ZnZr₂ (space group I4/mmm) was studied in TPSS, where its formation energy equals -0.2 eV per atom. Li₂Ba₂SbBi (space group P6̄m2) was studied in SevenNet-l3i5 (machine-learned potential) (remark: without LO-TO splitting), where its highest zone-center phonon equals 277 cm⁻¹. HgZn3Se2Te2 (space group R3m) was studied in HSEsol, where its volume equals 27 Å³ per atom. Sn2Ge2SSe3 (space group Pm) was studied in PBE0, where its theoretical band gap equals 1.6 eV. Within DFT (r2SCAN), In₄Cu₂Ni (space group R3̄m) (+3% biaxial strain in the (0001) plane) is found to have a density of states within about 0.2 eV of the Fermi level of 0.427 states/eV per atom and a mean in-plane stress, positive in tension of 3.007 GPa. Within DFT (r2SCAN), Sr₆Te₂S₃Se (space group C2) (remark: doubtful) is found to have an electron effective mass of 0.40 electron masses. Within r2SCAN+D3(BJ)-ATM, Ga₇N₂P₄As (space group R3m) is found to have a volume of 18 Å³ per atom. Within r2SCAN+SOC, NiMnTaTi (space group F4̄3m) (+1% biaxial strain in the (001) plane) is found to have a volume of 14 Å³ per atom. CdMn₂Y (space group R3m) was studied in PBEsol+DMFT, where its largest lasting moment of a d shell in the paramagnet equals 1.317 μB, its largest instantaneous moment of a d shell equals 2.437 μB and its mass enhancement of the quasiparticles equals 2.010. BaSiN2 (space group I-42d) (+2.4% biaxial strain in the (110) plane) was studied in hybrid DFT (HSE06), where its theoretical band gap equals 3.3 eV. Experiment gives unstrained BaSiN2 (Cmce) a band gap of 4.1 eV (powder, diffuse reflectance). Li₂CsSb (space group Pmmn) was studied in DFT (LDA) (remark: doubtful), where its mean electronic relative permittivity equals 6.766 and its long-wavelength refractive index (mean over directions) equals 2.601. Al₃Cu₂NiZr₃ (space group P6̄2m) was studied in DFT-PBEsol, where its phonon-limited resistivity at 300 K equals 64 μΩ cm. Si₂STe₂Se (space group Cm) was studied in PET-OMAD-S+D3(BJ) (machine-learned potential), where its formation energy equals -0.2 eV per atom. SnPb₃STe₃ (space group R3m) (-1% uniaxial strain along [0001]) was studied in HLE17, where its theoretical band gap equals 1.1 eV. zinc orthosilicate phase III (-0.5% biaxial strain in the (010) plane) was studied in DFT (r2SCAN), where its longest distance from O to its first shell of neighbours equals 1.633 Å and its strain normal to the (010) plane equals 0.463 %. MoTa₅ (space group P3̄m1) was studied in MS-PBEl, where its volume equals 17 Å³ per atom. Within DFT (r2SCAN), hexagonal tantalum heminitride (space group P3̄1m) is found to have a phonon-limited resistivity at 300 K of 30 μΩ cm. Experiment gives Ta2N (hexagonal, P63/mmc) a resistivity of 263 μΩ cm. W₃Nb₂Ta (space group P4/mmm) was studied in r2SCAN+SOC, where its density of states within about 0.4 eV of the Fermi level equals 0.726 states/eV per atom. Cd₂MgTe₃ (space group P3m1) was studied in DFT (r2SCAN) (remark: without LO-TO splitting), where its highest zone-center phonon equals 257 cm⁻¹. CdZnMg₂S₄ (space group I4̄) was studied in DSH, where its theoretical band gap equals 4.3 eV. Nb₆C₂O₃N (space group Cm) was studied in MACE-MPA-0 (machine-learned potential) (remark: doubtful: it relaxed to a cell whose proportions differ from the given one's by over 8%), where its bulk modulus equals 217 GPa. Within DFT (r2SCAN), Cd₂MgS₃ (space group Cmc2₁) is found to have a static dielectric constant of 8. SnInCu₆ (space group P6̄m2) was studied in MACE-MPA-0 (machine-learned potential), where its formation energy equals 0.0 eV per atom. Within hybrid DFT (HSE06), AlPt₅P (space group P4/mmm) is found to have a theoretical band gap of 0.0 eV. CuAg₂SbS₄ (space group I4̄) was studied in DFT (r2SCAN), where its lowest optical phonon at the zone centre (negative if imaginary) equals 26.49 cm⁻¹, its mean lattice thermal conductivity at 300 K equals 0.684 W/(m K), its lattice thermal conductivity across the c axis at 300 K equals 0.702 W/(m K), its lattice thermal conductivity along the c axis at 300 K equals 0.648 W/(m K) and its mean lattice thermal conductivity at 300 K with a single isotope of each element equals 0.685 W/(m K). ZnSF (space group C2) was studied in DFT-PBEsol, where its theoretical band gap equals 2.2 eV. Within mBJ, zincblende SiGe is found to have a theoretical smallest direct gap of 2.425 eV. Within rVV10, HfSeTe (space group P3m1) (at 6 GPa) is found to have a volume of 25 Å³ per atom. Within hybrid DFT (HSE06), CaAg3Ge (space group P4mm) is found to have a volume of 22 Å³ per atom. NbCa₅O₆ (space group C2/m) was studied in DFT (r2SCAN), where its density equals 4.137 g/cm³, its mean distance to the nearest neighbour equals 2.300 Å, its lattice constant a equals 5.766 Å, its lattice constant b equals 9.978 Å, its lattice constant c equals 5.765 Å and its β of the conventional cell equals 109.5 °. Within MS2, GaAlSrSe₄ (space group Ama2) is found to have an electron effective mass of 0.45 electron masses. Within optB88-vdW, LiTeF₆ (space group Fm3̄m) (on the lattice of AgTeF6) is found to have a density of states within about 0.2 eV of the Fermi level of 0.537 states/eV per atom.